Relaxed structures from a DFT study of Ge on S's site in PbS (Fm-3m)

They can include metastable forms and reference structures, such as a clean host or a free molecule. Learned potentials proposed many of the starting structures, and made any amorphous part.

A periodic cell (GePb64S63, charge +1, atomic moments summing to 0.5 μB), relaxed in r2SCAN+rVV10:
128
Lattice="-11.8838 0 11.8838 0 11.8838 11.8838 -11.8838 11.8838 0" pbc="T T T"
Pb -11.881 11.893 0.02
Pb -5.94 2.972 2.977
S -2.801 2.967 2.978
S -6.068 5.828 2.974
Pb -8.914 5.944 2.98
Pb -3.048 5.933 2.982
Pb -5.959 8.841 2.981
Pb -11.914 8.957 2.978
S -8.922 9.083 2.975
Pb -14.815 11.862 2.979
S -11.91 11.863 2.976
S -5.916 2.951 5.934
S -8.948 5.971 5.929
S -11.9 8.921 5.947
S -14.856 11.872 5.947
Pb -11.881 11.893 5.937
S -8.912 11.915 5.941
S -11.856 14.866 5.944
Pb -8.894 2.987 5.967
Pb -5.972 5.92 5.991
S -3.026 5.93 5.955
Pb -11.909 5.952 5.961
Pb -0.062 5.95 5.994
Pb -8.931 8.925 5.957
S -5.96 8.872 5.96
Pb -2.986 8.906 5.972
Pb -5.941 11.829 5.993
Pb -17.82 11.863 5.96
Pb -14.845 14.842 5.957
Pb -11.88 2.972 8.925
S -11.925 5.944 8.917
Pb -8.943 5.966 8.931
S -14.869 8.906 8.913
Pb -11.903 8.927 8.913
S -8.926 8.939 8.918
Pb -5.953 8.896 8.945
S -2.985 8.906 8.924
Pb -0.021 8.928 8.93
Pb -20.801 11.889 8.929
S -17.832 11.853 8.916
Pb -14.846 11.869 8.913
S -11.893 11.884 8.914
Pb -8.919 11.889 8.911
S -5.95 11.853 8.922
Pb -2.963 11.87 8.928
Pb -17.804 14.83 8.931
S -14.831 14.847 8.919
Pb -5.923 14.83 8.909
Pb -11.882 14.856 8.911
S -8.892 14.881 8.877
Pb -14.88 17.823 8.946
S -11.927 17.828 8.921
Pb -8.945 17.851 8.913
S -8.888 2.996 8.954
S -5.984 5.912 8.986
S -11.856 2.982 11.898
Pb -8.888 2.998 11.873
S -14.906 5.93 11.877
Pb -11.946 5.95 11.851
S -8.968 5.986 11.85
S -17.844 8.875 11.879
Pb -14.87 8.905 11.871
S -11.902 8.919 11.891
S -5.965 8.896 11.9
Pb -8.929 8.952 11.875
Pb -17.826 11.83 11.851
S -20.796 11.915 11.891
S -14.858 11.872 11.889
Pb -11.883 11.891 11.866
S -8.916 11.925 11.873
Pb -5.938 11.864 11.882
S -2.972 11.872 11.889
S -17.785 14.81 11.854
Pb -14.819 14.846 11.875
S -5.915 14.835 11.903
Pb -2.963 14.842 11.883
S -11.845 14.861 11.879
Pb -8.898 14.871 11.872
Pb -17.905 17.751 11.919
S -14.883 17.811 11.896
Pb -11.912 17.836 11.882
Pb -5.973 17.804 11.856
S -8.944 17.855 11.9
Pb -14.877 20.783 11.905
S -11.901 20.805 11.891
Pb -8.932 20.809 11.883
Pb -11.882 3.052 14.859
S -12.138 5.908 14.86
Pb -9.307 6.218 14.868
S -14.857 8.921 14.86
Pb -5.99 8.945 14.864
Pb -11.943 8.978 14.863
S -8.906 9.172 14.859
S -17.865 11.639 14.86
S -5.961 11.706 14.861
Pb -14.792 11.835 14.862
Pb -20.724 11.886 14.863
S -11.913 11.857 14.86
Pb -8.905 11.941 14.862
Pb -17.554 14.466 14.868
S -14.596 14.868 14.859
Pb -11.83 14.866 14.862
S -8.773 14.992 14.858
Ge -20.271 15.385 14.856
S -18.524 17.135 14.858
Pb -14.831 17.783 14.864
S -12.074 17.817 14.86
S -14.853 20.806 14.861
S -11.901 8.919 17.832
S -14.858 11.871 17.829
S -8.915 11.925 17.844
Pb -14.817 14.845 17.849
Pb -20.774 14.884 17.846
S -11.844 14.862 17.847
Pb -17.901 17.755 17.811
S -14.887 17.811 17.819
S -17.847 20.779 17.823
Pb -14.875 20.783 17.82
Pb -8.927 8.953 17.85
Pb -11.882 11.891 17.859
S -17.785 14.808 17.866
S -20.857 17.871 17.864
S -17.869 17.795 20.733
S -11.892 11.885 20.807
S -14.831 14.848 20.801
Pb -14.879 17.822 20.785
S -20.811 20.823 20.802
Pb -17.836 20.78 20.784

A periodic cell (GePb27S26), relaxed in r2SCAN+rVV10:
54
Lattice="8.9129 0 -8.9129 0 8.9129 -8.9129 8.9129 8.9129 0" pbc="T T T"
Pb 8.941 8.935 -17.813
Pb 11.921 11.948 -17.756
Pb 14.759 14.749 -17.757
Pb 8.949 6.038 -14.852
Pb 11.96 9.068 -14.853
Ge 12.3 12.382 -14.88
S 14.173 14.153 -14.877
Pb 5.984 8.869 -14.843
S 8.897 8.9 -14.848
Pb 8.967 11.898 -14.844
Pb 11.969 11.986 -11.98
S 5.963 8.881 -11.902
Pb 8.963 8.934 -11.875
S 11.914 8.963 -11.894
S 14.929 11.833 -11.882
S 8.952 11.902 -11.877
Pb 14.802 14.788 -11.936
S 11.887 14.943 -11.861
S 8.926 5.96 -11.849
Pb 11.869 5.989 -11.849
Pb 5.957 11.844 -11.844
Pb 8.879 14.854 -11.816
S 5.936 5.898 -9.006
Pb 8.864 5.936 -8.952
S 11.878 6.004 -8.959
Pb 5.944 8.851 -8.971
Pb 14.858 11.833 -8.967
S 8.905 2.973 -8.899
S 2.972 8.93 -8.912
S 8.895 8.902 -8.892
S 14.848 8.869 -8.926
Pb 11.905 9.015 -8.927
S 5.975 11.829 -8.95
Pb 8.988 11.895 -8.944
S 11.894 11.917 -8.853
S 8.899 14.856 -8.903
Pb 11.851 14.888 -8.944
S 6.208 2.671 -5.964
Pb 11.486 6.188 -5.953
S 5.865 8.581 -5.963
Pb 3.027 3.104 -5.924
Pb 5.852 5.825 -5.932
S 8.604 5.845 -5.912
S 2.718 6.247 -5.939
Pb 9.028 8.977 -5.934
S 11.927 9.255 -5.943
Pb 6.148 11.503 -5.93
S 9.143 11.876 -5.94
S 3.026 3.027 -3.027
S 5.947 5.901 -2.955
S 8.926 8.927 -2.979
Pb 3 0.097 -2.945
Pb 0.084 2.992 -2.942
Pb 5.955 8.846 -2.905

A periodic cell (GePb27S26, charge +1, atomic moments summing to 0.5 μB), relaxed in r2SCAN+rVV10:
54
Lattice="8.9129 0 -8.9129 0 8.9129 -8.9129 8.9129 8.9129 0" pbc="T T T"
Pb 8.922 6.007 -14.857
S 8.876 8.954 -14.878
Ge 11.876 11.898 -14.863
Pb 14.831 17.783 -14.852
S 14.876 14.842 -14.849
Pb 5.95 5.967 -11.873
S 8.914 5.953 -11.906
Pb 11.894 6.011 -11.895
Pb 8.912 8.906 -11.894
Pb 14.854 8.917 -11.876
S 5.94 8.95 -11.881
S 11.882 8.96 -11.871
S 8.946 11.908 -11.924
S 14.885 11.9 -11.852
Pb 17.789 11.898 -11.873
S 11.883 14.829 -11.866
Pb 11.884 17.79 -11.913
Pb 5.968 11.9 -11.85
Pb 11.856 11.898 -11.837
S 8.862 2.984 -8.952
Pb 8.86 11.894 -8.959
S 11.836 11.892 -8.951
S 5.913 5.942 -8.91
S 11.853 5.914 -8.939
Pb 2.964 6.001 -8.89
Pb 8.904 5.964 -8.921
Pb 14.85 5.983 -8.894
Pb 5.929 8.898 -8.919
S 8.889 8.942 -8.931
Pb 11.86 8.872 -8.904
S 14.828 8.941 -8.909
Pb 17.806 8.914 -8.922
S 2.941 8.955 -8.946
S 5.888 11.899 -8.877
Pb 14.854 11.897 -8.932
S 8.883 14.846 -8.935
S 8.886 5.907 -5.963
Pb 8.923 8.875 -5.954
S 11.867 9.033 -5.956
S 8.881 11.883 -5.983
Pb 11.872 11.893 -5.954
S 5.973 2.991 -5.914
Pb 8.852 3.004 -5.936
S 2.97 5.836 -5.941
Pb 5.921 5.999 -5.926
Pb 11.873 5.974 -5.938
Pb 2.97 8.909 -5.949
S 5.955 8.971 -5.935
Pb 5.993 11.88 -5.95
S 5.939 5.943 -2.967
Pb 8.916 5.987 -2.962
S 8.913 8.949 -2.994
S 3 2.979 -2.948
Pb 2.963 2.981 -0.061

A periodic cell (GePb64S63, charge +1, atomic moments summing to 0.6 μB), relaxed in r2SCAN+rVV10:
128
Lattice="-11.8838 0 11.8838 0 11.8838 11.8838 -11.8838 11.8838 0" pbc="T T T"
Pb -5.931 2.97 2.972
S -2.956 2.973 2.965
Pb -0.037 2.972 2.992
S -5.954 5.936 2.972
S -8.916 8.931 2.969
Pb -8.92 11.841 2.968
S -11.892 11.886 2.967
Pb -8.915 2.971 5.949
S -5.945 2.971 5.941
S -8.914 5.933 5.932
S -2.971 5.939 5.938
Pb -5.939 5.952 5.947
Pb -14.857 8.912 5.945
S -11.882 8.913 5.933
S -5.944 8.917 5.941
Pb -2.974 8.915 5.946
Pb -17.822 11.874 5.947
S -14.856 11.888 5.937
Pb -11.889 11.873 5.942
S -8.916 11.887 5.945
S -11.879 14.856 5.934
Pb -8.912 8.911 5.955
Pb -14.861 14.855 5.954
Pb -8.941 14.857 5.986
S -8.922 2.971 8.941
S -11.887 5.939 8.907
S -5.949 5.939 8.915
Pb -2.976 5.95 8.911
Pb -8.917 5.952 8.909
Pb -17.824 8.911 8.912
S -14.86 8.912 8.91
Pb -11.894 8.912 8.91
S -8.918 8.913 8.911
Pb -5.94 8.914 8.912
S -2.976 8.914 8.911
Pb -0.011 8.915 8.91
S -17.833 11.888 8.914
Pb -14.859 11.876 8.911
S -11.887 11.887 8.906
Pb -8.917 11.874 8.914
S -5.948 11.886 8.915
Pb -2.975 11.883 8.911
Pb -17.813 14.855 8.909
S -14.859 14.855 8.911
Pb -11.904 14.855 8.914
S -8.913 14.854 8.882
S -11.886 17.822 8.907
Pb -8.894 2.97 11.837
S -11.895 2.971 11.875
S -14.863 5.94 11.883
Pb -11.893 5.934 11.877
S -8.919 5.938 11.876
Pb -5.945 5.953 11.88
S -17.837 8.913 11.888
Pb -14.86 8.911 11.876
S -11.889 8.909 11.88
Pb -8.922 8.914 11.867
S -5.952 8.913 11.888
Pb -2.976 8.914 11.877
S -20.802 11.886 11.876
Pb -17.827 11.872 11.88
S -14.863 11.888 11.884
Pb -11.894 11.874 11.875
S -8.921 11.891 11.889
Pb -5.946 11.883 11.882
S -2.98 11.886 11.883
S -17.837 14.854 11.889
Pb -14.857 14.855 11.869
S -11.887 14.855 11.882
Pb -8.918 14.855 11.873
S -5.962 14.855 11.897
S -14.863 17.822 11.884
Pb -11.896 17.835 11.875
S -8.921 17.817 11.888
Pb -5.946 17.827 11.881
S -11.89 20.8 11.88
Pb -11.903 8.915 14.848
S -11.88 11.889 14.849
Pb -17.794 14.854 14.831
S -11.881 17.817 14.849
Pb -11.903 20.796 14.848
S -11.893 5.936 14.852
Pb -14.861 5.951 14.853
Pb -8.912 5.984 14.855
Pb -17.814 8.91 14.858
S -14.859 8.913 14.852
S -8.917 8.894 14.852
S -17.824 11.89 14.854
Pb -14.855 11.876 14.854
Pb -8.915 11.886 14.853
S -5.952 11.892 14.856
Pb -2.975 11.876 14.853
Ge -20.799 14.854 14.853
S -14.875 14.854 14.858
Pb -11.901 14.855 14.851
S -8.916 14.855 14.853
S -17.824 17.824 14.855
Pb -14.856 17.834 14.853
Pb -8.917 17.824 14.853
Pb -17.813 20.798 14.857
S -14.859 20.797 14.852
Pb -11.891 5.955 17.827
S -11.881 8.913 17.817
Pb -17.824 11.893 17.83
S -14.855 11.887 17.822
Pb -11.888 11.883 17.824
S -8.913 11.891 17.816
S -17.82 14.855 17.831
Pb -14.861 14.855 17.832
S -11.87 14.855 17.81
S -20.8 17.822 17.828
Pb -17.823 17.817 17.83
S -14.855 17.824 17.822
Pb -11.888 17.827 17.823
Pb -20.796 20.799 17.839
S -17.828 20.794 17.825
S -11.888 11.886 20.79
Pb -8.918 11.873 20.792
Pb -17.82 14.855 20.792
S -14.859 14.855 20.795
Pb -11.898 14.854 20.798
Pb -20.8 17.836 20.798
S -17.832 17.824 20.799
Pb -14.859 17.827 20.795
S -20.802 20.796 20.794
Pb -11.894 11.892 23.76
Pb -14.856 14.855 23.758
Pb -20.806 20.795 23.75

A periodic cell (GePb27S26, charge +1, net moment 1 μB), relaxed in HSE06:
54
Lattice="8.9129 0 -8.9129 0 8.9129 -8.9129 8.9129 8.9129 0" pbc="T T T"
Pb 8.932 8.926 -17.813
Pb 14.773 14.753 -17.796
Pb 8.989 6.026 -14.85
S 8.897 8.906 -14.872
Ge 12.362 12.475 -14.873
S 14.147 14.099 -14.881
Pb 5.986 8.895 -14.835
Pb 11.966 9.009 -14.849
Pb 8.951 2.986 -11.855
S 8.913 5.956 -11.881
S 5.954 8.879 -11.89
Pb 8.947 8.911 -11.872
Pb 2.997 8.965 -11.851
S 11.904 9.004 -11.89
S 14.914 11.821 -11.861
S 8.97 11.9 -11.886
Pb 11.914 11.941 -11.859
Pb 14.804 14.779 -11.88
S 11.862 14.941 -11.867
Pb 11.865 6.016 -11.827
Pb 5.991 11.828 -11.823
Pb 8.88 14.863 -11.809
S 5.92 5.883 -9.001
Pb 8.881 5.937 -8.953
S 11.865 6.017 -8.954
Pb 5.969 8.847 -8.959
Pb 14.894 11.818 -8.959
S 11.918 11.965 -8.966
S 8.944 2.968 -8.941
S 8.9 8.906 -8.916
S 14.839 8.863 -8.922
S 2.963 8.986 -8.94
Pb 11.91 8.967 -8.925
S 5.972 11.818 -8.941
Pb 8.941 11.89 -8.948
S 8.898 14.85 -8.932
Pb 11.845 14.915 -8.944
S 5.875 8.595 -5.953
S 11.914 9.267 -5.962
S 9.149 11.881 -5.976
S 6.179 2.689 -5.948
Pb 8.9 2.965 -5.945
Pb 2.991 3.071 -5.921
Pb 5.899 5.865 -5.924
S 8.636 5.872 -5.943
S 2.754 6.243 -5.947
Pb 11.488 6.23 -5.905
Pb 9.015 8.964 -5.938
Pb 6.176 11.492 -5.886
S 8.928 8.938 -3.011
S 3.031 3.056 -2.942
S 5.927 5.883 -2.925
Pb 5.962 8.841 -2.893
Pb 3.017 2.998 -0.03

A periodic cell (GePb27S26), relaxed in HSE06:
54
Lattice="8.9129 0 -8.9129 0 8.9129 -8.9129 8.9129 8.9129 0" pbc="T T T"
S 8.892 8.923 -14.855
Pb 11.89 8.951 -14.852
Ge 11.888 11.883 -14.857
Pb 11.877 14.815 -14.863
Pb 14.84 17.8 -14.854
Pb 8.95 11.896 -14.776
S 14.885 14.848 -14.848
Pb 8.891 2.972 -11.858
S 8.922 5.946 -11.889
S 5.956 8.919 -11.876
Pb 8.918 8.877 -11.899
S 11.894 8.938 -11.867
Pb 14.85 8.928 -11.888
S 8.981 11.888 -11.948
Pb 11.808 11.871 -11.926
Pb 14.851 14.842 -11.889
S 11.894 14.854 -11.86
Pb 11.89 17.806 -11.903
S 14.922 11.884 -11.829
S 8.856 2.97 -8.97
Pb 8.918 0.012 -8.911
Pb 5.971 2.972 -8.943
S 5.938 5.943 -8.907
Pb 8.915 5.927 -8.914
S 11.882 5.918 -8.926
Pb 2.965 5.963 -8.901
Pb 14.853 5.977 -8.902
S 2.972 8.916 -8.935
Pb 5.929 8.875 -8.915
S 8.908 8.917 -8.921
Pb 11.869 8.894 -8.902
S 14.851 8.913 -8.907
Pb 3.048 11.895 -8.878
Pb 8.916 11.883 -8.912
S 11.826 11.874 -8.883
S 8.909 14.848 -8.922
S 5.879 11.883 -8.849
Pb 0.016 5.965 -5.951
Pb 8.928 8.892 -5.962
Pb 5.909 11.869 -6.026
S 8.937 11.875 -5.999
S 5.924 2.981 -5.884
S 2.984 5.844 -5.936
S 8.905 5.917 -5.946
Pb 5.925 5.961 -5.932
S 5.962 8.942 -5.935
S 11.883 9.013 -5.948
Pb 11.883 11.884 -5.944
S 3.036 2.982 -2.999
Pb 5.937 2.974 -2.971
S 5.955 5.939 -2.963
Pb 2.985 5.959 -2.991
Pb 8.928 5.978 -2.975
S 8.923 8.916 -2.977

A periodic cell (GePb27S26, charge -1, net moment 1 μB), relaxed in HSE06:
54
Lattice="8.9129 0 -8.9129 0 8.9129 -8.9129 8.9129 8.9129 0" pbc="T T T"
Pb 11.928 11.889 -17.773
Pb 11.885 8.976 -14.869
Ge 11.891 11.886 -14.863
Pb 11.875 14.79 -14.877
S 14.898 14.863 -14.862
S 8.899 8.912 -14.848
Pb 8.975 11.89 -14.821
Pb 11.824 11.875 -11.97
S 8.915 5.953 -11.876
S 5.955 8.91 -11.885
Pb 8.917 8.898 -11.916
S 11.891 8.918 -11.859
S 8.946 11.891 -11.9
Pb 17.807 11.881 -11.887
Pb 14.836 14.838 -11.914
S 11.89 14.867 -11.856
S 14.91 11.883 -11.845
S 8.888 2.975 -8.95
Pb 2.965 5.943 -8.908
S 5.964 5.947 -8.924
Pb 8.919 5.928 -8.92
S 11.901 5.94 -8.937
Pb 14.841 5.952 -8.917
S 2.99 8.909 -8.939
Pb 5.924 8.898 -8.923
S 8.928 8.914 -8.912
Pb 11.875 8.914 -8.906
S 14.877 8.912 -8.923
S 5.938 11.885 -8.896
Pb 8.93 11.883 -8.908
S 11.866 11.881 -8.882
Pb 14.864 11.882 -8.945
S 8.927 14.859 -8.912
Pb 0.019 5.941 -5.962
Pb 5.912 5.937 -5.954
Pb 8.935 8.914 -5.964
Pb 14.829 8.91 -5.956
Pb 5.874 11.873 -6.017
S 8.955 11.884 -5.972
Pb 11.883 11.883 -5.957
S 5.928 2.977 -5.911
S 2.99 5.877 -5.939
S 8.904 5.942 -5.937
S 5.98 8.917 -5.948
S 11.895 8.983 -5.944
S 3.021 2.98 -2.999
Pb 5.917 2.969 -3.009
Pb 2.972 5.938 -3.014
S 5.954 5.946 -2.974
Pb 8.923 5.953 -2.998
Pb 5.926 8.925 -2.999
S 8.917 8.916 -2.961
Pb 11.882 8.91 -3.01
Pb 0.009 0.014 -0.005

A periodic cell (GePb27S26, charge -2), relaxed in HSE06:
54
Lattice="8.9129 0 -8.9129 0 8.9129 -8.9129 8.9129 8.9129 0" pbc="T T T"
Pb 8.936 8.929 -17.807
Pb 11.9 11.885 -17.716
Pb 11.886 9.014 -14.856
Ge 11.888 11.882 -14.855
Pb 14.744 11.88 -14.875
Pb 11.879 14.752 -14.861
S 14.892 14.877 -14.876
S 8.886 8.893 -14.832
Pb 9.027 11.886 -14.842
Pb 11.866 11.881 -11.996
S 8.886 5.96 -11.853
S 5.934 8.896 -11.896
Pb 8.918 8.928 -11.892
Pb 14.833 8.923 -11.908
S 14.87 11.88 -11.872
Pb 8.915 14.84 -11.895
Pb 14.83 14.838 -11.912
S 11.866 14.878 -11.852
S 11.87 8.89 -11.848
S 8.875 11.891 -11.841
S 5.989 11.885 -8.955
S 8.906 2.975 -8.922
Pb 2.978 5.919 -8.891
Pb 8.934 5.933 -8.897
S 5.976 5.955 -8.943
S 11.909 5.966 -8.946
S 2.997 8.891 -8.943
Pb 5.939 8.928 -8.909
S 8.933 8.904 -8.896
Pb 11.894 8.939 -8.886
S 14.89 8.902 -8.94
Pb 8.952 11.888 -8.877
S 11.901 11.885 -8.872
Pb 14.849 11.883 -8.91
Pb 5.934 14.839 -8.912
S 8.931 14.871 -8.898
S 5.906 2.969 -5.952
Pb 5.91 5.913 -5.955
S 5.981 8.888 -5.96
Pb 14.828 8.934 -5.952
Pb 2.973 2.971 -5.944
Pb 0.026 5.918 -5.939
S 2.976 5.891 -5.942
S 8.884 5.968 -5.92
Pb 8.944 8.94 -5.936
S 11.89 8.963 -5.939
S 8.958 11.887 -5.929
S 2.965 2.971 -3.01
Pb 5.902 2.967 -3.013
Pb 2.96 5.914 -3.005
S 5.931 5.952 -2.986
Pb 11.876 8.934 -3
Pb 8.919 11.883 -2.98
S 8.889 8.907 -2.939

A periodic cell (GePb27S26, charge +2, net moment 2 μB), relaxed in HSE06:
54
Lattice="8.9129 0 -8.9129 0 8.9129 -8.9129 8.9129 8.9129 0" pbc="T T T"
S 8.899 8.923 -14.868
Ge 12.546 12.545 -14.9
S 14.249 14.189 -14.878
Pb 8.969 6.005 -14.849
Pb 5.993 8.9 -14.84
S 8.915 5.951 -11.893
S 5.953 8.883 -11.897
Pb 8.921 8.899 -11.857
S 11.902 8.987 -11.905
S 14.925 11.822 -11.886
S 8.968 11.893 -11.9
Pb 14.818 14.799 -11.86
S 11.858 14.944 -11.9
Pb 8.954 2.979 -11.811
Pb 11.869 6.014 -11.821
Pb 2.984 8.95 -11.811
Pb 5.999 11.839 -11.795
Pb 11.924 11.927 -11.834
Pb 8.889 14.866 -11.807
S 5.896 5.891 -8.975
Pb 8.867 5.949 -8.96
Pb 5.952 8.859 -8.957
Pb 11.891 8.96 -8.972
Pb 14.889 11.829 -8.961
Pb 8.93 11.886 -8.983
S 11.886 11.952 -8.952
Pb 11.847 14.913 -8.963
S 8.912 2.966 -8.927
S 11.841 6.018 -8.935
S 8.884 8.907 -8.915
S 14.822 8.874 -8.908
S 2.943 8.973 -8.921
S 5.944 11.828 -8.921
Pb 5.887 14.771 -8.908
S 8.883 14.845 -8.925
S 6.125 2.736 -5.954
S 2.772 6.171 -5.952
S 11.867 9.116 -5.961
S 9.083 11.896 -5.968
Pb 8.859 2.926 -5.937
Pb 2.979 3 -5.911
Pb 5.947 5.905 -5.925
S 8.717 5.946 -5.946
Pb 11.553 6.337 -5.927
S 5.9 8.654 -5.944
Pb 2.994 8.901 -5.931
Pb 8.906 8.903 -5.939
Pb 6.315 11.506 -5.854
S 3.031 3.047 -2.982
S 8.927 8.928 -2.999
S 5.927 5.889 -2.939
Pb 5.965 8.839 -2.886
Pb 3.001 3.015 -0.065
Pb 8.912 8.913 -0.007

A periodic cell (GePb27S26, charge +2), relaxed in HSE06:
54
Lattice="8.9129 0 -8.9129 0 8.9129 -8.9129 8.9129 8.9129 0" pbc="T T T"
S 8.896 8.927 -14.888
Ge 12.424 12.549 -14.883
S 14.154 14.084 -14.869
Pb 8.985 6.027 -14.847
Pb 5.997 8.888 -14.824
Pb 11.946 8.982 -14.845
S 8.903 5.949 -11.899
S 5.948 8.877 -11.887
Pb 8.926 8.89 -11.87
S 11.895 9.028 -11.891
S 8.984 11.891 -11.902
S 11.848 14.947 -11.873
Pb 8.916 2.975 -11.844
Pb 11.855 6.04 -11.801
Pb 2.988 8.927 -11.842
Pb 6.028 11.819 -11.81
S 14.908 11.81 -11.848
Pb 11.855 11.898 -11.812
Pb 14.817 14.789 -11.832
Pb 8.889 14.875 -11.813
S 11.934 11.984 -9.099
S 8.97 2.959 -8.967
S 5.912 5.875 -8.998
Pb 2.932 6.021 -8.952
S 2.951 9.024 -8.956
Pb 8.906 11.882 -8.956
Pb 8.899 5.942 -8.948
S 11.859 6.022 -8.936
Pb 5.987 8.842 -8.949
Pb 0.011 8.911 -8.905
S 8.891 8.903 -8.928
Pb 11.913 8.927 -8.929
S 14.833 8.871 -8.918
S 5.958 11.812 -8.942
Pb 14.918 11.812 -8.944
Pb 5.893 14.78 -8.929
S 8.898 14.842 -8.947
Pb 8.87 2.94 -5.952
S 8.656 5.904 -5.96
S 11.907 9.29 -5.972
S 9.175 11.917 -6.008
S 6.163 2.683 -5.947
Pb 2.992 3.059 -5.897
Pb 5.908 5.867 -5.925
S 2.757 6.236 -5.946
Pb 11.488 6.29 -5.889
S 5.876 8.597 -5.95
Pb 8.988 8.943 -5.937
Pb 6.226 11.477 -5.841
S 8.921 8.93 -3.021
S 5.906 5.868 -2.886
Pb 5.974 8.842 -2.882
S 3.027 3.068 -2.842
Pb 3.018 2.955 -0.103

A periodic cell (GePb27S26, charge +1, net moment 1 μB), relaxed in DD-RSH-CAM:
54
Lattice="8.9129 0 -8.9129 0 8.9129 -8.9129 8.9129 8.9129 0" pbc="T T T"
Pb 8.931 8.925 -17.816
Pb 14.775 14.755 -17.788
S 8.898 8.909 -14.872
Pb 11.962 9.023 -14.851
Pb 8.911 11.876 -14.859
Ge 12.352 12.47 -14.874
S 14.147 14.099 -14.88
Pb 8.976 6.025 -14.85
Pb 5.986 8.878 -14.834
Pb 8.952 2.987 -11.858
S 8.916 5.956 -11.88
S 5.956 8.88 -11.892
Pb 8.948 8.911 -11.87
Pb 2.998 8.966 -11.852
S 11.905 9.006 -11.892
S 14.913 11.821 -11.861
S 8.972 11.9 -11.889
Pb 11.915 11.943 -11.864
Pb 14.808 14.781 -11.89
S 11.866 14.94 -11.869
Pb 11.869 6.018 -11.83
Pb 5.992 11.829 -11.826
Pb 8.883 14.863 -11.811
S 5.921 5.882 -9.002
S 11.866 6.016 -8.951
Pb 5.966 8.847 -8.957
Pb 14.892 11.819 -8.954
S 11.916 11.965 -8.96
S 8.941 2.967 -8.94
Pb 8.882 5.937 -8.95
S 8.899 8.906 -8.914
S 14.839 8.862 -8.919
S 2.962 8.985 -8.938
Pb 11.909 8.968 -8.925
S 5.967 11.817 -8.937
Pb 8.939 11.889 -8.95
S 8.898 14.85 -8.93
Pb 11.847 14.916 -8.94
S 5.873 8.592 -5.952
S 11.922 9.272 -5.962
S 9.152 11.884 -5.98
S 6.181 2.684 -5.947
Pb 3.003 3.084 -5.921
Pb 5.887 5.851 -5.926
S 8.631 5.87 -5.94
S 2.747 6.244 -5.943
Pb 11.481 6.246 -5.907
Pb 9.012 8.957 -5.939
Pb 6.188 11.487 -5.884
S 8.928 8.938 -3.012
S 3.031 3.057 -2.947
S 5.931 5.883 -2.926
Pb 5.962 8.84 -2.895
Pb 3.014 2.997 -0.025

A periodic cell (GePb27S26), relaxed in DD-RSH-CAM:
54
Lattice="8.9129 0 -8.9129 0 8.9129 -8.9129 8.9129 8.9129 0" pbc="T T T"
S 8.889 8.924 -14.856
Pb 11.889 8.934 -14.853
Ge 11.888 11.883 -14.857
Pb 11.878 14.833 -14.862
Pb 14.837 17.8 -14.854
Pb 8.945 11.895 -14.785
S 14.887 14.847 -14.848
Pb 8.896 2.972 -11.864
S 8.919 5.944 -11.887
S 5.957 8.921 -11.875
Pb 8.918 8.878 -11.9
S 11.894 8.94 -11.865
Pb 14.849 8.925 -11.889
S 8.979 11.888 -11.945
Pb 11.817 11.873 -11.919
Pb 14.851 14.845 -11.889
S 11.894 14.853 -11.858
Pb 11.889 17.805 -11.906
S 14.926 11.884 -11.825
S 8.853 2.97 -8.974
Pb 8.918 0.009 -8.91
Pb 5.965 2.972 -8.937
S 5.94 5.94 -8.909
Pb 8.916 5.93 -8.913
S 11.882 5.916 -8.929
Pb 2.966 5.963 -8.898
Pb 14.852 5.977 -8.901
S 2.972 8.917 -8.938
Pb 5.928 8.875 -8.914
S 8.907 8.919 -8.921
Pb 11.869 8.893 -8.9
S 14.853 8.916 -8.908
Pb 3.039 11.894 -8.884
S 5.881 11.883 -8.851
Pb 8.916 11.883 -8.912
S 11.824 11.874 -8.873
S 8.908 14.846 -8.923
Pb 0.02 5.965 -5.951
Pb 8.93 8.891 -5.962
Pb 5.915 11.871 -6.017
S 8.948 11.875 -6
S 5.913 2.981 -5.882
S 2.984 5.836 -5.936
S 8.902 5.915 -5.946
Pb 5.923 5.962 -5.933
S 5.964 8.944 -5.936
S 11.882 9.021 -5.948
Pb 11.883 11.884 -5.943
S 3.037 2.982 -3.009
Pb 5.938 2.974 -2.972
S 5.956 5.937 -2.963
Pb 2.985 5.96 -2.993
Pb 8.929 5.978 -2.975
S 8.921 8.919 -2.975

A periodic cell (GePb27S26, charge -1, net moment 1 μB), relaxed in DD-RSH-CAM:
54
Lattice="8.9129 0 -8.9129 0 8.9129 -8.9129 8.9129 8.9129 0" pbc="T T T"
Pb 11.924 11.888 -17.777
Pb 11.885 8.966 -14.869
Ge 11.891 11.886 -14.862
Pb 11.876 14.8 -14.877
S 14.899 14.863 -14.862
S 8.898 8.912 -14.848
Pb 8.971 11.889 -14.825
Pb 11.828 11.876 -11.963
S 8.913 5.953 -11.874
S 5.955 8.909 -11.885
Pb 8.916 8.9 -11.915
S 11.891 8.919 -11.858
S 8.944 11.891 -11.899
Pb 17.808 11.882 -11.887
Pb 14.836 14.838 -11.914
S 11.89 14.866 -11.855
S 14.91 11.883 -11.845
S 8.887 2.975 -8.951
Pb 2.966 5.944 -8.908
S 5.965 5.947 -8.925
Pb 8.919 5.929 -8.92
S 11.901 5.939 -8.938
Pb 14.842 5.95 -8.917
S 2.99 8.909 -8.94
Pb 5.924 8.899 -8.923
S 8.928 8.914 -8.912
Pb 11.876 8.911 -8.906
S 14.879 8.912 -8.924
S 5.939 11.885 -8.898
Pb 8.926 11.883 -8.912
S 11.865 11.881 -8.881
Pb 14.863 11.882 -8.944
S 8.927 14.858 -8.912
Pb 0.019 5.943 -5.961
Pb 5.913 5.939 -5.955
Pb 8.934 8.912 -5.963
Pb 14.829 8.908 -5.957
Pb 5.88 11.874 -6.012
S 8.958 11.883 -5.973
Pb 11.883 11.884 -5.956
S 5.925 2.977 -5.91
S 2.99 5.877 -5.939
S 8.903 5.941 -5.937
S 5.981 8.917 -5.949
S 11.895 8.983 -5.944
S 3.021 2.98 -3.001
Pb 5.921 2.969 -3.006
Pb 2.971 5.941 -3.013
S 5.954 5.946 -2.974
Pb 8.923 5.952 -2.997
Pb 5.926 8.924 -2.999
S 8.915 8.916 -2.96
Pb 11.881 8.908 -3.01
Pb 0.009 0.013 -0.005
